[r²SCAN+D3(BJ)] C5H5BrClN [Pca21], at 2 GPa: mean electron mass = 2.66 m_e
[PET-OMat-S (machine-learned potential)] C4H7BrINTe2 [Cc, #9], 6 GPa: volume = 13.0 Å³/atom
[DFT (r2SCAN)] barium hexafluoroiridate(IV) [R-3m, #166], uniaxial [11-20] strain of +3%: net moment = 0.12 μB/atom
[hybrid DFT (HSE06)] In2Al6As6BiSb [Cm], +4.5% shear strain between [100] and [010]: mean distance to the nearest neighbour = 2.513 Å, shortest distance from As to its first shell of neighbours = 2.452 Å, longest distance from As to its first shell of neighbours = 2.652 Å
[DFT (r2SCAN)] BaCo2Ge2 [I4/mmm, #139] (remark: doubtful: it includes the strain energy of another functional's geometry): energy of formation = -0.31 eV/atom
[HSEsol] B20 iron monosilicide, -3% (110) biaxial strain: calculated band gap = 1.36 eV; vs observed: unstrained FeSi (B20, P213): band gap = 0.06 eV (approximate value)
[MGGAC] spinel magnesium chromite (remark: not the ground state): net moment = 0.86 μB/atom
[r²SCAN+D3(BJ)+SOC] copper(II) fluoride [Cmce, #64], at the lattice parameters of AuF2: largest spin moment on one atom = 0.787 μB, largest orbital moment on one atom, in size = 0.106 μB; vs observed: CuF2 (P21/c): ordered moment = 0.75 μB (for Cu, at 1.9 K, by neutron diffraction, on a powder)
[PET-OMat-S (machine-learned potential)] RuAl5 [P4/mmm, #123]: lowest optical phonon at the zone centre (negative if imaginary) = 77.23 cm⁻¹
[hybrid DFT (HSE06)] Hg5ZnSe5Te [P3], on the lattice of Cd5ZnSe5Te: calculated smallest direct gap = 0.196 eV
[DFT (r2SCAN)] HfTi3O8 [Cm, #8], +2% (100) biaxial strain: energy relative to the unstrained cell = 8.326 meV/atom, mean in-plane stress, positive in tension = 5.601 GPa
[DFT (PBEsol)] ZnCoCr3AlSe8 [R3m] (remark: not the ground state): density of states within about 0.4 eV of the Fermi level = 0.434 states/eV per atom, spin polarisation near the Fermi level = -5.37 %, largest spin moment on one atom = 2.933 μB
[PET-MAD-S 1.6 (machine-learned potential)] Ti5Pt3 [P-4m2, #115]: elastic constant C44 = 62.06 GPa, Poisson's ratio (Hill average) = 0.310, longitudinal speed of sound in a polycrystal = 4.927 km/s, transverse speed of sound in a polycrystal = 2.586 km/s, elastic Debye temperature = 344.8 K
[DFT (r2SCAN)] Hf3Pd4Si4 [Immm]: density = 10.23 g/cm³, mean distance to the nearest neighbour = 2.514 Å, lattice constant a = 3.962 Å, lattice constant b = 6.754 Å, lattice constant c = 13.02 Å, mean distance from the Pd site to its 10 nearest neighbours = 2.711 Å
[SCAN] KRuO3 [R-3, #148] (remark: doubtful: it includes the strain energy of another functional's geometry): energy of formation = -1.41 eV/atom
[DFT (PBEsol)] NaLi2AcP2 [P-3m1, #164]: lowest optical phonon at the zone centre (negative if imaginary) = 101.1 cm⁻¹, onset of strong absorption (10 per μm) = 1.425 eV, reflectance at 589 nm = 37.75 %, refractive index at 589 nm = 3.701, extinction coefficient at 589 nm = 1.297, refractive index at 193 nm = 1.099
[BEEF-vdW] Pt5NiZn4 [P4/mmm]: net moment = 0.09 μB/atom
[PET-MAD-S 1.6 (machine-learned potential)] WCo3Si5 [I-4m2, #119], -0.8% (001) biaxial strain: energy relative to the unstrained cell = 1.467 meV/atom, mean in-plane stress, positive in tension = -2.249 GPa
[PET-OMat-S (machine-learned potential)] Ba5SrLa2In8 [I4/mmm], +1% biaxial strain in the (100) plane: energy relative to the unstrained cell = 1.334 meV/atom, mean in-plane stress, positive in tension = 0.578 GPa
[DFT (r2SCAN)] Sr2TeSe2 [I4/mmm, #139], 4 GPa: hole mass (harmonic mean over directions) = 0.506 m_e
[HSE06+D3(BJ)] Si4H11NO2Te [Pmn21, #31] (remark: doubtful: it includes the strain energy of another functional's geometry): energy of formation = -0.02 eV/atom
[DFT (PBEsol)] CaMnO2 [P4/mmm, #123], up-up-down-down antiferromagnetic order: mean distance to the nearest neighbour = 2.048 Å
[DFT (r2SCAN)] Sn5TeSe4 [C2/m, #12], 3 GPa: volume = 26.8 Å³/atom
[PBEsol+DMFT] BaV2HfO6 [P4/mmm, #123]: largest lasting moment of a d shell in the paramagnet = 1.866 μB, largest instantaneous moment of a d shell = 2.129 μB